formula, space group, system, theory, cell volume per atom [Å3/atom], expt.
tetragonal FeNiN, P4/mmm, (001)-plane biaxial strain: +1.5%, DFT-PBEsol, 9.5, -
triclinic Co2Ir2NiCu3, P1, (001)-plane biaxial strain: -0.8%, MACE-MPA-0 (machine-learned potential), 12.2, -
trigonal InBNP, P3m1, -, PET-MAD-S 1.6+D3(BJ) (machine-learned potential), 13.7, -
cubic double perovskite MgSr2TeO6, -, -, SevenNet-l3i5 (machine-learned potential), 12.9, -
Ga6AlN7, C2/m, -0.5% biaxial strain in the (100) plane, DFT-PBE, 9.5, -
orthorhombic HgMg2S2Se, Imm2, -, DFT-PBEsol, 24.5, -
Ga2SeS, P63mc, -, BLYP+D3(BJ), 23.0, -
orthorhombic PrCo10Pb3C, Fmm2, -, DFT-PBE, 14.7, -
orthorhombic PtNi6CuAl8, Pmmm, -, DFT (LDA), 11.9, -
GaAlP2, P-4m2, -1.5% uniaxial strain along [100], SevenNet-0 (machine-learned potential), 20.8, -
orthorhombic HfTiSi2O8, Pmmm, (010)-plane biaxial strain: -1.5%, DFT-PBEsol, 9.5, -
8H-SiC, P63mc, (0001)-plane biaxial strain: +2%, Tersoff (force field), 10.7, "unstrained SiC (8-layer polytype, P63mc): volume 10.34 Å³/atom (diffraction)"
graphite (C), P63/mmc, -, optB88-vdW, 8.7, volume 8.82 Å³/atom (diffraction)
monoclinic LaScHf2O7, C2, -, CHGNet 0.3.0 (machine-learned potential), 16.4, -
gray selenium (Se), -, (10-10)-plane biaxial strain: -2.4%, PBE+D3(BJ), 24.1, unstrained Se (P3121): volume 27.26 Å³/atom (diffraction)
cubic RhIrAl2, Fm-3m, -, PET-OMat-S (machine-learned potential), 13.6, -